Computed values

When Bi$_2$Rh$_2$Sr [P2$_1$/m, No. 11] is calculated with PET-OMAD-S (machine-learned potential), the volume is 23.6 Å³ per atom.

When Ni$_2$PtCo$_4$ [R3m, No. 160] is calculated with PBEsol, the volume is 11.3 Å³ per atom.

We ran r2SCAN on AuGa [Pnma] and found that its volume is 17.7 Å³ per atom. Experimentally, it has a volume of 17.14 Å³/atom (diffraction).

When CrMoP$_4$ [Cm, No. 8] is calculated with PET-OMat-S (machine-learned potential), the volume is 13.7 Å³ per atom.

When Pt$_{12}$V$_3$Ta [Fmm2, No. 42] is calculated with r2SCAN, the volume is 14.9 Å³ per atom.

When AlSr$_2$GeP [P2$_1$/m, No. 11] is calculated with r2SCAN, the volume is 28.8 Å³ per atom.

We ran PBEsol on GaNiPdSc [F-43m, No. 216] and found that its volume is 14.5 Å³ per atom.

When GaBiSe$_3$ [P2$_1$/m, No. 11] is calculated with PET-OMAD-S+D3(BJ) (machine-learned potential), the volume is 27.7 Å³ per atom.

We ran r2SCAN on AgBa$_2$SbO$_6$ [I4/m, No. 87] and found that its volume is 14.6 Å³ per atom.

We ran SOGGA on Sc$_3$LuGe$_4$ [Cm, No. 8] and found that its volume is 18.9 Å³ per atom.

When Fe$_3$Nb [Pm-3m, No. 221] is calculated with PBEsol, the volume is 11.9 Å³ per atom.

We ran MACE-MPA-0 (machine-learned potential) on TiScSr$_2$O$_6$ [Fm-3m, No. 225] and found that its volume is 13.2 Å³ per atom.